Calculated properties

| Formula | Space group | Case | Theory | Remark | Result | experimental value |
|---|---|---|---|---|---|---|
| Mg2GeSiO6 | R3 | - | GGA-PBEsol | - | hole mass (harmonic mean over directions) 2.245 m_e | - |
| 2H-SiGe | - | - | LDA | without LO-TO splitting | top optical phonon 413 cm-1 | Si0.5Ge0.5 (diamond-type random alloy, Fd-3m): highest zone-centre phonon = 490 cm⁻¹ (film, 300 K, Raman scattering) |
| BaAl4 | I4/mmm | (100)-plane biaxial strain: -3% | PET-MAD-S 1.6 (machine-learned potential) | - | volume 22.6 Å³/atom | - |
| Ge2Al2Te5 | P-3m1 | (0001)-plane biaxial strain: +2.4% | LDA | - | volume 26.4 Å³/atom | - |
| antimony telluride | R-3m | (0001)-plane biaxial strain: +2% | PET-MAD-S 1.6+D3(BJ) (machine-learned potential) | without LO-TO splitting | top optical phonon 173 cm-1 | unstrained Sb2Te3 (rhombohedral layered tetradymite type, R-3m): highest zone-centre phonon = 165.3 cm⁻¹ (single crystal, 300 K, Raman spectroscopy) |
| SrAlSi | P-6m2 | - | GGA-PBEsol | - | volume 24.2 Å³/atom | - |
| Fe2MnPt3Ni2 | Pmmm | - | optB88-vdW | doubtful: it includes the strain energy of another functional's geometry | energy of formation -0.13 eV/atom | - |
| tungsten trisulfide | P6/mmm | - | GGA-PBE | - | density of states within about 0.4 eV of the Fermi level 0.554 states/eV per atom | - |
| WRe3S4Te4 | P3m1 | - | rVV10 | - | density 8.725 g/cm³; mean distance to the nearest neighbour 2.600 Å; lattice constant a 3.362 Å; lattice constant c 26.86 Å; mean distance from the Re site to its 6 nearest neighbours 2.643 Å | - |
| YAg2 | P6/mmm | on the lattice of YGa2 | r²SCAN | - | density of states within about 0.2 eV of the Fermi level 0.727 states/eV per atom; mean Fermi velocity 5.125 10⁵ m/s | - |
| tin monoxide | - | 2D form | GGA-PBE | - | electron affinity 2.33 eV | - |
| Ge3Si | P-6m2 | -2% uniaxial strain along [0001] | GGA-PBEsol | - | energy relative to the unstrained cell 4.572 meV/atom; uniaxial stress, positive in tension -3.303 GPa | - |
| γ-Nb4N3 | I4/mmm | -0.8% biaxial strain in the (001) plane | LDA | - | lattice constant a 4.286 Å; lattice constant c 8.540 Å; density 8.756 g/cm³; mean distance to the nearest neighbour 2.138 Å; shortest distance from N to its first shell of neighbours 2.135 Å; longest distance from N to its first shell of neighbours 2.149 Å | unstrained Nb4N3 (γ, I4/mmm): a = 4.386, c = 8.683 Å; unstrained NbN0.75 (alloy, γ, I4/mmm): density = 8.32 g/cm³ (pycnometric) |
| Sr2ZrTiO6 | Fm-3m | - | TPSS | - | volume 13.2 Å³/atom | - |
| BaGeBr4 | P4/nmm | - | HSE06@PBE | - | theoretical band gap 3.25 eV | - |
| RuNiAl2 | P4/mmm | - | MACE-MPA-0 (machine-learned potential) | without LO-TO splitting | top optical phonon 349 cm-1 | - |